DFT results

CuNb3O8 (No. 14) was studied in HSE06+D3, where its volume equals 11.4 Å^3/atom. Experimentally, it has a volume of 11.67 Å³/atom (diffraction). Within vdW-DF-cx, 1T-VSe2 (No. 164) is found to have a c33 of 43.7 GPa, a c44 of 20.2 GPa and a c66 of 57.8 GPa. FeSi-type OsSi (P213) was studied in PBE0, where its lattice parameter along the a axis equals 4.740 Å. As measured, it has a = 4.729 Å (cubic FeSi type, 300 K). rock salt EuS was studied in DFT-PBEsol, where its E_form equals -2.26 eV atom⁻¹. Experiment gives EuS (Fm-3m) a formation enthalpy of -443.5 kJ/mol (rock-salt, 298 K). Within r2SCAN0, MnP-type CrAs is found to have a spin moment per Cr atom of 3.19 μ_B and a spin moment per As atom of 0.00 μ_B. In experiments on it, the ordered moment is 1.7 μB (orthorhombic MnP-type, powder, for Cr, neutron diffraction). Within r2SCAN+rVV10, calcite-type ZnCO3 is found to have a volume of 9.2 Å^3/atom. When ZnCO3 (R-3c) is measured, the volume is 9.39 Å³/atom (diffraction). C-type Lu2O3 was studied in MS2, where its volume equals 13.9 Å^3/atom. Experimentally, it has a volume of 14.04 Å³/atom (diffraction). Within DFT-r2SCAN, LiEuPSe4 (Ama2) is found to have a cohesive energy of 3.52 eV atom⁻¹. Within optB88-vdW, under hydrostatic pressure, chalcopyrite-type ZnGeP2 is found to have a bulk modulus B of 75 GPa. When ZnGeP2 (I-42d) is measured, the bulk modulus is 79 GPa (energy-dispersive x-ray diffraction in a diamond anvil cell). rhombohedral B4C (with r2SCAN cell and atomic positions) was studied in QSGW with the vertex, where its calculated electronic band gap equals 2.74 eV. Measurements on B4C (R-3m) find a band gap of 2.09 eV (optical measurements). CaIrO3 (Cmcm) was studied in RPBE, where its spin moment per Ir atom equals 0.38 μ_B. cubic perovskite BaZrO3 was studied in vdW-DF3-opt2, where its lattice parameter along the a axis equals 4.199 Å. In experiments on BaZrO3 (Pm-3m), a = 4.192 Å (cubic perovskite).